Calculations on Sr2Ca2Mg2Sb3As (Cm, no. 8) with hybrid DFT (HSE06) yield a theoretical band gap of 1.32 eV. Calculations on MgSn2O3 (Pmm2, no. 25) with WC yield a theoretical band gap of 0.38 eV. Calculations on TeS2 (tellurium disulfide) (R-3m, no. 166) with rev-vdW-DF2 yield a theoretical band gap of 0.30 eV. With HSE06+D3(BJ), we obtain for Hf3S4Te2 (C2/m, no. 12) (+2% biaxial strain in the (100) plane, other dimensions held) a theoretical band gap of 0.00 eV. With DFT (PBEsol), we obtain for Ba3SrO8 (Immm) a theoretical band gap of 2.23 eV. Calculations on Sr2TiSnO6 (I4/m, no. 87) with DD-PBE0 yield a theoretical band gap of 5.33 eV. Calculations on FePb2 (Fmmm, no. 69) with HISS yield a theoretical band gap of 0.00 eV. Calculations on Y3AgZn2 (P-3m1, no. 164) with WC yield a theoretical band gap of 0.00 eV. With PBE0, we obtain for MgLa2GeO6 (R-3, no. 148) (at 10 GPa) a theoretical band gap of 6.79 eV. With HSE06+D3, we obtain for LiBO2 (lithium metaborate) (C2/c, no. 15) a theoretical band gap of 7.74 eV. Experimentally, LiBO2 (P21/c) has an optical gap of 7.56 eV (vacuum-UV transmission cutoff). Calculations on Ag2MnGeS4 (I-4, no. 82) with DFT (LDA) yield a theoretical band gap of 0.83 eV. With PBE0-1/3, we obtain for InAl3AsSb3 (Cm, no. 8) a theoretical band gap of 2.05 eV. Calculations on AlTe (aluminum monotelluride) (R-3m, no. 166) with vdW-DF2 yield a theoretical band gap of 1.05 eV. With BLYP, we obtain for BaAgSi (P63/mmc) a theoretical band gap of 0.00 eV. With GW (G0W0 from r2SCAN), we obtain for BaAg2GeSSe3 (P1, no. 1) (+2% uniaxial strain along [100], other dimensions held) a theoretical band gap of 1.32 eV. Calculations on Li2TiSe3 (Imm2, no. 44) with PBE0+SOC yield a theoretical band gap of 3.09 eV.